Computed values

[PBEsol] monoclinic ZrO₂ [P2₁/c], +1% strain applied along the [001] axis: V/N = 12 Å³ per atom; vs experimental value: unstrained ZrO2 (P21/c): volume 11.72 Å³/atom (diffraction)
[ADP (force field)] bcc Cr, under 9 GPa pressure: V/N = 11 Å³ per atom; vs experimental value: Cr (Im-3m) at ambient pressure: volume 11.99 Å³/atom (diffraction)
[PBEsol] Ag₄Cu₃In₃ [Amm2], under 5 GPa pressure: V/N = 16 Å³ per atom
[r2SCAN] Ga5AlN5P [P3m1], +4.5% biaxial strain in the (0001) plane: computed band gap Eg = 0.0 eV
[PBE] Si₂CGe [P3m1], (101̄0)-plane biaxial strain: +2%, cell clamped out of plane: DOS near EF (about ±0.2 eV) = 0.241 states/eV per atom, mean in-plane stress σ∥ (positive = tensile) = 4.891 GPa
[PBE] MgHfP2 [R-3m] (remark: without LO-TO splitting): highest optical phonon frequency at Γ = 336 cm^-1
[PBEsol] NbWAsP₃ [Cm], biaxially strained by -1.2% in the (001) plane: DOS near EF (about ±0.2 eV) = 0.367 states/eV per atom, elastic strain energy = 4.467 meV per atom, mean in-plane stress σ∥ (positive = tensile) = -3.849 GPa
[PBE] A-type Y₂O₃ [P3̄m1]: bulk elastic modulus = 140 GPa; vs experimental value: Y2O3 (Ia-3): bulk modulus 145 GPa
[PBEsol+D3] ZnSnO3 [R32]: V/N = 11 Å³ per atom
[PBEsol] Al5BP6 [Cm]: bulk elastic modulus = 95 GPa
[PET-OMAD-S+D3(BJ) (machine-learned potential)] In3GaSe3S [P3m1], at 1 GPa: lowest Γ-point phonon frequency excluding acoustic modes (imaginary reported as negative) = 24.08 cm^-1
[r2SCAN] PbFI, 2D sheet: electron affinity = 4.2 eV
[r2SCAN] LiBeP [P4/nmm], +1.5% biaxial strain in the (001) plane: V/N = 13 Å³ per atom; vs experimental value: unstrained LiBeP (P4/nmm): volume 13.15 Å³/atom (diffraction)
[HSE06] Li₂Co₃TaO₈ [R3̄m]: computed band gap Eg = 3.9 eV
[r2SCAN] Hg₃Zn₃SeTe₅ [P3m1], biaxially strained by +1.5% in the (0001) plane: V/N = 32 Å³ per atom
[PBEsol] Sr2SbCl [P4/mmm]: volumetric mass density = 4.117 g cm⁻³, mean nearest-neighbour (NN) spacing = 2.987 Å, a = 5.618 Å, c = 4.248 Å, average Cl-site bond length (4 nearest neighbors) = 2.809 Å